First-principles data

FeCr₂O₄ (space group Fd3̄m) by BLYP → formation energy from the elements -1.86 eV per atom; vs expt.: formation enthalpy = -1446.4 kJ/mol (spinel, 298 K)
2H-WSe₂ by revPBE (remark: it relaxed far from the starting structure) → formation energy from the elements -0.51 eV per atom; vs expt.: formation enthalpy = -185.3 kJ/mol, or -0.6402 eV/atom (298 K)
MgAl₂O₄ spinel by revTPSS → elastic modulus C33 265 GPa, elastic modulus C44 143 GPa, elastic modulus C66 143 GPa; vs expt.: C44 = 156.5 GPa (spinel, single crystal)
Cs₂HfF₆ (space group P3̄m1) by BLYP (remark: the highest of several in any direction) → Γ-point LO phonon wavenumber 497 cm-1
eta-TiNi₃ (space group P6₃/mmc) by DFT (PBE) → elastic modulus C33 361 GPa, elastic modulus C44 84.6 GPa, elastic modulus C66 102 GPa
Ge by vdW-DF3-opt2 (remark: the same as without the splitting, since it has no polar mode) → highest Γ-point phonon frequency including LO-TO splitting 278 cm-1; vs expt.: zone-centre LO phonon = 302 cm⁻¹
kagome-staircase Ni₃V₂O₈ by DFT-LDA → elastic modulus C33 252 GPa, elastic modulus C44 63.0 GPa, elastic modulus C66 67.8 GPa
wulfenite (PbMoO4) (space group I41/a) by SCAN → isotropic shear modulus 25.6 GPa, E_iso 68.4 GPa, ν (polycrystalline) 0.338, elastic modulus C11 99.1 GPa, elastic modulus C12 63.4 GPa, elastic modulus C13 52.3 GPa; vs expt.: shear modulus = 25 GPa (wulfenite, single crystal, 298 K, isotropic average), Young's modulus = 66 GPa, Poisson's ratio = 0.35, C11 = 109.2 GPa (single crystal), C12 = 68 GPa (wulfenite, 298 K), C13 = 52.8 GPa (single crystal)
perovskite KCuF₃ (space group I4/mcm) by revPBE+D3 (remark: the highest polar mode's) → νTO(Γ) 453 cm-1
211 MAX phase Nb₂AlC by r²SCAN+D4 (remark: without LO-TO splitting) → highest optical phonon frequency at Γ 638 cm-1
CdI2-type TiTe₂ by revTPSS → net magnetization 0.00 μB/atom
full-Heusler Pd₂HfIn by r2SCAN meta-GGA → a 6.546 Å; vs expt.: a = 6.53 Å (L2_1 Heusler, polycrystal, powder XRD)
AlB2-type VB₂ by HSE06 hybrid DFT → B0 314 GPa; vs expt.: bulk modulus = 286 GPa
InCl₃ (space group C2/m) by rVV10 → formation energy from the elements -1.28 eV per atom; vs expt.: formation enthalpy = -537 kJ/mol (298 K)
Pt by DFT (PBE) → a 3.970 Å; vs expt.: a = 3.923 Å (fcc, 298 K, X-ray diffraction)
Mn₃O₄ (space group I4₁/amd) by BLYP (remark: without LO-TO splitting) → highest optical phonon frequency at Γ 581 cm-1; vs expt.: highest zone-centre phonon = 660 cm⁻¹ (tetragonal spinel, single crystal, 300 K, Raman scattering)